Simulation summary

formula; symmetry; case; method; remark; result; experiment
InTaO2; R-3m; -; DFT (PBE); -; "mean density of states in a window of roughly ±0.2 eV centred on E_F 0.442 states/eV per atom; avg. Fermi velocity v_F 5.982 10⁵ m/s"; -
Ru2PtNi; P-6m2; -; DFT-LDA; -; mean density of states in a window of roughly ±0.2 eV centred on E_F 1.203 states/eV per atom; -
CrMnP2S6; C2; (001) in-plane biaxial strain of +1%; rev-vdW-DF2; doubtful: the average over energy may be far from the value at the Fermi level itself, and can even change the other way; "mean density of states in a window of roughly ±0.2 eV centred on E_F 0.228 states/eV per atom; spin polarization P close to the Fermi level -83.16 %"; -
Hf2TiSe6; R-3; +1.2% axial strain in the [11-20] direction; PBE+D3(BJ); doubtful; mean density of states in a window of roughly ±0.2 eV centred on E_F 0.129 states/eV per atom; -
RuNiGe2; P2_1; (010) in-plane biaxial strain of +3%; DFT (PBE); doubtful; mean density of states in a window of roughly ±0.2 eV centred on E_F 0.230 states/eV per atom; -
MgZn3Se4; R-3m; -; PBE+D3(BJ); doubtful; mean density of states in a window of roughly ±0.2 eV centred on E_F 0.174 states/eV per atom; -
TaNbS2Se2; -; two-dimensional (2D) nanosheet, strained -0.8% along both in-plane axes; DFT (PBE); -; mean density of states in a window of roughly ±0.2 eV centred on E_F 0.520 states/eV per atom; -
GeSiCSn; Cm; -; DFT (PBE); -; mean density of states in a window of roughly ±0.2 eV centred on E_F 0.083 states/eV per atom; -
PtNi5Si3; Amm2; (001) in-plane biaxial strain of -2.4%; DFT (PBEsol); -; "mean density of states in a window of roughly ±0.2 eV centred on E_F 0.274 states/eV per atom; strain energy per atom 9.585 meV per atom; ⟨σ_∥⟩ (tension positive) -5.484 GPa"; -
Ni4HfZrSi4; Cmmm; +1% uniaxial strain along [010]; DFT (PBE); -; mean density of states in a window of roughly ±0.2 eV centred on E_F 0.555 states/eV per atom; -
PdAuAl4; R-3m; at 10 GPa; DFT (PBE); -; mean density of states in a window of roughly ±0.2 eV centred on E_F 0.329 states/eV per atom; -
Ti4NbN5; R-3m; -; WC; -; mean density of states in a window of roughly ±0.2 eV centred on E_F 0.426 states/eV per atom; -
Nb2GaC MAX phase; P63/mmc; -; DFT (PBEsol); -; mean density of states in a window of roughly ±0.2 eV centred on E_F 0.424 states/eV per atom; -
cubic LaTiO3; Pm-3m; -; DFT-LDA; -; mean density of states in a window of roughly ±0.2 eV centred on E_F 0.340 states/eV per atom; -
HfNbSnO6; Imm2; -; DFT (PBEsol); -; mean density of states in a window of roughly ±0.2 eV centred on E_F 0.138 states/eV per atom; -
LaPt2Si; R-3m; -; PW91; -; "mean density of states in a window of roughly ±0.2 eV centred on E_F 0.484 states/eV per atom; avg. Fermi velocity v_F 5.952 10⁵ m/s"; -
ZrTiN2; P-3m1; -; DFT (PBE); -; mean density of states in a window of roughly ±0.2 eV centred on E_F 0.434 states/eV per atom; -
TiNiAl2; P3m1; -; DFT (PBE); doubtful; "mean density of states in a window of roughly ±0.2 eV centred on E_F 0.528 states/eV per atom; unscreened plasma frequency along c 1.618 eV"; -
rock-salt VC; Fm-3m; -; DFT (PBE); -; "mean density of states in a window of roughly ±0.2 eV centred on E_F 0.572 states/eV per atom; avg. Fermi velocity v_F 4.625 10⁵ m/s"; -
BaCoSO; Cmcm; +2.25% uniaxial strain along [010]; WC; -; "mean density of states in a window of roughly ±0.2 eV centred on E_F 0.628 states/eV per atom; spin polarization P close to the Fermi level -56.78 %; maximum site-projected spin moment 2.280 μB"; BaCoSO (Cmcm): ordered moment = 2.75 μB (for Co, at 3.5 K, by neutron diffraction, on a powder)
SnPtSe4; C2/m; -; optB88-vdW; -; mean density of states in a window of roughly ±0.2 eV centred on E_F 0.058 states/eV per atom; -
IrCu2Al; P4/mmm; -; DFT (PBE); -; "mean density of states in a window of roughly ±0.2 eV centred on E_F 0.545 states/eV per atom; avg. Fermi velocity v_F 4.265 10⁵ m/s"; -
HfTiGeSi3; C2; -; r2SCAN meta-GGA; -; mean density of states in a window of roughly ±0.2 eV centred on E_F 0.321 states/eV per atom; -
CoPt2Ni; Cmmm; +2% (010) biaxial strain, out-of-plane dimension fixed; DFT (PBEsol); -; "mean density of states in a window of roughly ±0.2 eV centred on E_F 1.264 states/eV per atom; avg. Fermi velocity v_F 2.928 10⁵ m/s; spin polarization P close to the Fermi level -65.36 %; maximum site-projected spin moment 2.042 μB; strain energy per atom 15.81 meV per atom; ⟨σ_∥⟩ (tension positive) 10.32 GPa"; -